DFT results

MgY2 in R32 | DFT (PBEsol) | a-axis lattice constant: 5.916 Å | length of lattice vector c: 16.75 Å
delta3-MoN, S_N defect (site 2 of 2), 4.17% S | DFT (PBEsol) | a-axis lattice constant: 5.716 Å | length of lattice vector c: 5.648 Å | average of the 6 shortest interatomic distances from the doping site: 2.296 Å | change in average atomic volume: 1.911 %
CdGe2I6 in P-3m1, In substituting for Ge, 1 in 8 | rev-vdW-DF2 | a-axis lattice constant: 4.258 Å | length of lattice vector c: 20.73 Å | average of the 6 shortest interatomic distances from the doping site: 3.124 Å | change in average atomic volume: 0.728 %
Ga5Al3N8 in Cm | DFT (PBEsol) | a-axis lattice constant: 10.24 Å | lattice parameter b: 6.309 Å | length of lattice vector c: 7.486 Å
Ga3AsN2 in Cmc21, #36 | r2SCAN meta-GGA | a-axis lattice constant: 10.37 Å | lattice parameter b: 5.937 Å | length of lattice vector c: 5.601 Å | volumetric mass density: 6.011 g/cc | average nearest-neighbour interatomic distance: 2.050 Å | shortest interatomic distance: 1.977 Å
PdNiSi2 in Pmm2, #25, C_Si defect (next to 2 Ni, 4 Pd and 4 Si), 12.5% C | r2SCAN meta-GGA | a-axis lattice constant: 3.258 Å | lattice parameter b: 3.159 Å | length of lattice vector c: 4.916 Å | average of the 10 shortest interatomic distances from the doping site: 2.573 Å | change in average atomic volume: -1.462 %
ScZnInO4 in R3m, #160, Cl_O defect (next to 1 Sc and 3 Zn), 1 in 16 | DFT (PBEsol) | a-axis lattice constant: 3.428 Å | length of lattice vector c: 27.26 Å | average of the 4 shortest interatomic distances from the doping site: 2.446 Å | change in average atomic volume: 4.782 %
beta-Si3N4 | DFT (PBEsol) | a-axis lattice constant: 7.627 Å | length of lattice vector c: 2.911 Å | volumetric mass density: 3.177 g/cc | average nearest-neighbour interatomic distance: 1.737 Å | average distance d_avg from Si to the 4 nearest atoms: 1.739 Å; vs lab value: a = 7.607, c = 2.909 Å (β, hexagonal), density 3.2 g/cm³ (ceramic, hot-pressed, >95% Si3N4)
hexagonal TaSi2 | DFT (PBE) | a-axis lattice constant: 4.811 Å | length of lattice vector c: 6.602 Å | volumetric mass density: 8.924 g/cc | average nearest-neighbour interatomic distance: 2.586 Å | shortest interatomic distance: 2.569 Å; vs lab value: a = 4.773, c = 6.552 Å (CrSi2 type), density 9.08 g/cm³
SnPb2Si3Ge6 in P31m, #157, Sb_Pb defect, 1 in 6 | r2SCAN meta-GGA | a-axis lattice constant: 7.200 Å | length of lattice vector c: 6.890 Å | average of the 4 shortest interatomic distances from the doping site: 2.633 Å | change in average atomic volume: 0.060 %
W | DFT (PBEsol) | a-axis lattice constant: 3.156 Å | volumetric mass density: 19.42 g/cc | average nearest-neighbour interatomic distance: 2.733 Å | average distance d_avg from W to the 8 nearest atoms: 2.733 Å; vs lab value: a = 3.165 Å (α, bcc, 298 K), density 19.3 g/cm³ (bulk)
ZnSnN2 in R3m | DFT (PBE) | a-axis lattice constant: 3.423 Å | length of lattice vector c: 16.62 Å | volumetric mass density: 6.267 g/cc | average nearest-neighbour interatomic distance: 2.064 Å | shortest interatomic distance: 2.036 Å
YTiSi in P4/nmm | DFT (PBEsol) | a-axis lattice constant: 3.992 Å | length of lattice vector c: 7.506 Å; vs lab value: a = 4.029 Å (powder X-ray diffraction)
W2GeSi3 in Amm2, #38 | DFT (PBE) | a-axis lattice constant: 4.606 Å | lattice parameter b: 4.610 Å | length of lattice vector c: 7.971 Å | volumetric mass density: 10.29 g/cc | average nearest-neighbour interatomic distance: 2.627 Å | shortest interatomic distance: 2.604 Å
GaTe in R3m, #160 | rev-vdW-DF2 | a-axis lattice constant: 4.109 Å | length of lattice vector c: 25.16 Å | volumetric mass density: 5.345 g/cc | average nearest-neighbour interatomic distance: 2.572 Å | mean interlayer d-spacing: 8.386 Å; vs lab value: GaTe (monoclinic, C2/m): density 5.44 g/cm³
WVS4 in P-6m2, #187, Sb_V defect, 1 in 4 | PBE+D3(BJ) | a-axis lattice constant: 3.208 Å | length of lattice vector c: 11.87 Å | average of the 6 shortest interatomic distances from the doping site: 2.537 Å | change in average atomic volume: 4.190 %
PtPdSe4 in P2/m, #10, I_Se defect (next to 1 Pd and 2 Pt), 1 in 16 | PBE+D3(BJ) | a-axis lattice constant: 4.831 Å | lattice parameter b: 3.790 Å | length of lattice vector c: 6.568 Å | average of the 3 shortest interatomic distances from the doping site: 2.692 Å | change in average atomic volume: 2.474 %
In3AlPAs3 in P3m1, #156 | DFT (PBEsol) | a-axis lattice constant: 4.187 Å | length of lattice vector c: 13.76 Å
PtAgCu2 in Pmm2, #25, Mn_Cu defect (next to 2 Ag, 6 Cu and 4 Pt), 25% Mn | r2SCAN meta-GGA | a-axis lattice constant: 2.784 Å | lattice parameter b: 3.790 Å | length of lattice vector c: 5.466 Å | average of the 12 shortest interatomic distances from the doping site: 2.717 Å | change in average atomic volume: 2.896 %
Al5As4Sb in R3m, #160, Hg_Al defect (site 1 of 5), 1 in 20 | DFT (PBEsol) | a-axis lattice constant: 4.081 Å | length of lattice vector c: 50.53 Å | average of the 4 shortest interatomic distances from the doping site: 2.621 Å | change in average atomic volume: 0.631 %
Na5Cl3I2 in C2/m, #12 | DFT (PBE) | a-axis lattice constant: 14.10 Å | lattice parameter b: 4.284 Å | length of lattice vector c: 10.55 Å | volumetric mass density: 2.843 g/cc | average nearest-neighbour interatomic distance: 2.898 Å | interaxial angle β in the conventional cell: 119.5 °
TaWSSe3 in Pm, #6, As_Se defect (site 5 of 6), 8.33% As | PBE+D3(BJ) | a-axis lattice constant: 5.736 Å | lattice parameter b: 3.302 Å | length of lattice vector c: 12.61 Å | average of the 3 shortest interatomic distances from the doping site: 2.632 Å | change in average atomic volume: -0.526 %
SrCuSb in P63/mmc, #194 | r2SCAN meta-GGA | a-axis lattice constant: 4.513 Å | length of lattice vector c: 8.898 Å; vs lab value: a = 4.527, c = 8.752 Å (powder, X-ray diffraction)
VSeO4 in P21/c, #14, Cl_O defect (next to 1 Se and 1 V), 6.25% Cl | DFT (PBEsol) | a-axis lattice constant: 3.690 Å | lattice parameter b: 10.03 Å | length of lattice vector c: 8.295 Å | average of the 2 shortest interatomic distances from the doping site: 2.396 Å | change in average atomic volume: 0.506 %
spinel ZnGa2O4 in Fd-3m, #227, Cd_Ga defect, 1 in 8 | DFT (PBE) | a-axis lattice constant: 8.532 Å | average of the 6 shortest interatomic distances from the doping site: 2.219 Å | change in average atomic volume: 2.929 %
WMo4C5 in Amm2, #38 | DFT (PBEsol) | a-axis lattice constant: 2.810 Å | lattice parameter b: 14.47 Å | length of lattice vector c: 5.009 Å | volumetric mass density: 10.23 g/cc | average nearest-neighbour interatomic distance: 2.180 Å | shortest interatomic distance: 2.179 Å
rutile WO2 in P42/mnm, #136 | DFT (PBE) | a-axis lattice constant: 4.992 Å | length of lattice vector c: 2.703 Å | volumetric mass density: 10.64 g/cc | average nearest-neighbour interatomic distance: 1.981 Å | shortest interatomic distance: 1.981 Å; vs lab value: WO2 (MoO2 type, monoclinic, P21/c): density 10.82 g/cm³ (X-ray)
HgZnSe2 in R3m, #160 | DFT (PBE) | a-axis lattice constant: 4.228 Å | length of lattice vector c: 20.90 Å | volumetric mass density: 6.526 g/cc | average nearest-neighbour interatomic distance: 2.540 Å | shortest interatomic distance: 2.470 Å
CdSb2TiS6 in R3, #146 | DFT (PBEsol) | a-axis lattice constant: 6.663 Å | length of lattice vector c: 17.28 Å
GaAlAsSb in R3m, Ge substituting for Al, 1 in 7 | r2SCAN meta-GGA | a-axis lattice constant: 4.202 Å | length of lattice vector c: 20.48 Å | average of the 4 shortest interatomic distances from the doping site: 2.645 Å | change in average atomic volume: 0.920 %
zinc-blende InSb in F-43m, Hg substituting for In, 12.5% Hg | DFT (PBEsol) | a-axis lattice constant: 6.502 Å | average of the 4 shortest interatomic distances from the doping site: 2.769 Å | change in average atomic volume: -0.896 %
KNaGeF6 in F-43m, #216 | DFT (PBE) | a-axis lattice constant: 8.289 Å